compound  symmetry  case  measured  method  remark  result
Li3BiSe2Br2  P3m1  -  -  r2SCAN+D4  -  calculated Eg (direct) 2.28 eV
Zr6RuBi2  P-62m  -  -  PBEsol  -  resistivity of a square wire of width 8 nm at 300 K 69.2 uOhm cm
ClNbSe  C2/m  -  -  r2SCAN+D4  -  magnetization M 0.00 μ_B/atom
AgLiTe  P4/nmm  -  -  r2SCAN+rVV10  -  ρ 5.77 g/cm³; energy above the convex hull of competing phases 37 meV/atom; cohesive energy per atom 3.02 eV per atom
ISbSe  P3m1  -  ISbSe (Pnma): density = 5.8 g/cm³ (single crystal)  r2SCAN+rVV10  -  ρ 5.53 g/cm³; energy above the convex hull of competing phases 47 meV/atom; cohesive energy per atom 2.64 eV per atom
ZrCuSi  Pnma  -  -  r2SCAN+rVV10  -  volume 15.3 Å³ per atom
La2MgZrO6  P21/c  -  -  r2SCAN, of the electrons alone, at long wavelengths  -  refractive index (RI) 2.096; optical anisotropy Δn 0.045
schafarzikite-type MnO4Sb2  -  -  -  r²SCAN  -  conduction-band density of states effective mass 2.19 m_0; m*e along the lightest axis 1.21 m_0; maximum directional electron effective mass 2.17 m_0; vertical energy gap from the conduction band edge to the next band up 0.05 eV; hole DOS mass 12.60 m_0; smallest principal effective mass of holes 1.72 m_0
LaLi3  Cmcm  -  -  r²SCAN  -  ΔEf 0.09 eV per atom
AgSe2Y  P-3m1  -  -  r2SCAN+rVV10  without LO-TO splitting  maximum zone-center phonon frequency (no LO-TO splitting) 208 cm-1
Br2CsH  C2/m  -  -  HSE06  -  calculated Eg (direct) 5.55 eV
CaSe4Zr2  P2/m  -  -  r²SCAN  -  ρ 5.13 g/cm³; energy above the convex hull of competing phases 50 meV/atom; cohesive energy per atom 5.12 eV per atom; D(EF) 0.42 per eV per atom
CdSe2Zn  P-4m2  -  CdSe2Zn (alloy, F-43m): band gap = 2.1 eV (experimental value quoted from Adachi's 2009 compilation)  r2SCAN+rVV10  -  calculated band gap 1.30 eV
Ca7GeN6  Pbcn  -  -  r²SCAN  -  electronic part of the relative permittivity (εel) 5.58; frequency of the lowest-lying optical mode 74 cm-1; max. Gamma-point phonon frequency (incl. LO/TO splitting) 715 cm-1; inverse effective dielectric constant (1/ε∞ − 1/ε_0) 0.126
GeLiMg3  P4/nmm  -  -  r²SCAN  -  magnetization M 0.00 μ_B/atom
Cs2PtP2  Cmcm  -  -  r2SCAN+rVV10  -  calculated band gap 0.85 eV
As5Nd3Ti  P63/mcm  -  -  r2SCAN+rVV10  4f moments left out  magnetization M 0.00 μ_B/atom
HfMoSb  I4/mmm  -  -  r²SCAN  -  volume 21.1 Å³ per atom
Ca3Ge4Ir4  I-43m  -  -  r²SCAN  -  ρ 8.99 g/cm³; energy above the convex hull of competing phases -1 meV/atom; cohesive energy per atom 5.32 eV per atom; D(EF) 0.59 per eV per atom
half-Heusler CuMgSb  -  -  -  r2SCAN, for the best-conducting or the mean polarisation  -  lowest plasmon energy (best-conducting or mean polarization) 14.94 eV
Fe3PdN  Pm-3m  -  -  r²SCAN  -  magnetization M 1.76 μ_B/atom
B6Pu  Pm-3m  -  -  r²SCAN  -  ΔEf -0.51 eV per atom
AsAuNa2  Cmcm  -  -  r2SCAN+rVV10  -  magnetization M 0.00 μ_B/atom
K2BaMgPt  P4/nmm  -  -  PBEsol  -  ρ 3.31 g/cm³; D(EF) 0.59 per eV per atom
monoclinic NaS2Sb  C2/c  -  -  r2SCAN+rVV10  -  calculated Kane energy parameter of the lowest vertical band-to-band transition 0.00 eV
Br7K5  C2/m  -  -  r2SCAN+rVV10  -  ρ 2.93 g/cm³; energy above the convex hull of competing phases 32 meV/atom; cohesive energy per atom 2.88 eV per atom
CaCl3Li  C2/m  temperature: 300  -  Boltzmann equation in PET-MAD, on a structure that the potential relaxed and DFT didn't  -  coherence fraction κC/κL at 300 K (MLIP, BTE) 15 %; 4ph share of the total scattering rate of heat-carrying phonons at 300 K (phonon BTE with an ML potential) 23 %; MFP below which phonons contribute 50% of κ_lat at 300 K (ML potential, BTE) 6.0 nm
F6NiSr  R-3m  -  -  r²SCAN  -  ΔEf -2.74 eV per atom
Li2Ca2(CO3)3  R3  -  -  PBEsol  -  magnetization M 0.00 μ_B/atom
CaSn(BO3)2  R-3  -  -  r2SCAN+rVV10  -  minimum optical phonon frequency at q = 0 169 cm-1; max. Gamma-point phonon frequency (incl. LO/TO splitting) 1401 cm-1
In4Sb5Zn  I-4  -  -  r2SCAN+rVV10  -  magnetization M 0.00 μ_B/atom
Cl6KS  R-3m  -  -  r²SCAN  -  volume 25.6 Å³ per atom